DFT (r2SCAN) predicts that a cadmium-for-antimony substitution (Cd_Sb) (8-fold site) in YbMnSb₂ in P4/nmm (1-in-16 replacement) has an a of 4.311 angstrom, a c-axis length of 10.64 angstrom, an average distance from the dopant site to its 8 nearest neighbors of 3.152 angstrom and a ΔV_atom/V_atom of -0.213 %. DFT (r2SCAN) gives Mg₂In₃MnS₈ in R3̄m an a of 7.586 angstrom and a c-axis length of 18.34 angstrom. DFT (r2SCAN) gives TiIrGe in Pnma an a of 6.294 angstrom, a lattice parameter b of 3.943 angstrom, a c-axis length of 7.363 angstrom, a theoretical density of 11.37 g/cm^3, a mean NN distance of 2.525 angstrom and a closest atom–atom distance of 2.435 angstrom. Measurements on it find a = 6.267, b = 3.944, c = 7.362 Å (polycrystal, 295 K, powder XRD, on the paper's own axes). hybrid DFT (HSE06) gives NaAcPb₂S₄ in I4/mmm an a of 5.968 angstrom, a c-axis length of 12.01 angstrom, a theoretical density of 6.153 g/cm^3, a mean NN distance of 2.978 angstrom and a closest atom–atom distance of 2.968 angstrom. r2SCAN+D3(BJ) predicts that HfZr₂S₆ in P3̄1m has an a of 6.327 angstrom, a c-axis length of 5.847 angstrom, a theoretical density of 4.532 g/cm^3, a mean NN distance of 2.541 angstrom and an avg. distance from Zr to its 6 NNs of 2.562 angstrom. DFT (r2SCAN) gives Pt substituting for Ir in Ti2CrIr in P4/mmm (1 in 8) (remark: doubtful: the cells may be in different spin or electronic states, so their differences needn't come from the stated change) an a of 4.367 angstrom, a c-axis length of 3.037 angstrom, an average distance from the dopant site to its 8 nearest neighbors of 2.684 angstrom and a ΔV_atom/V_atom of 1.847 %. DFT (r2SCAN) gives Sr₆IrRh in Amm2 an a of 9.994 angstrom, a lattice parameter b of 4.267 angstrom and a c-axis length of 13.92 angstrom. DFT (r2SCAN) predicts that KNbO3 in P4mm has an a of 3.977 angstrom and a c-axis length of 4.102 angstrom. When it is measured, a = 3.997, c = 4.064 Å (tetragonal, phase above 224 C).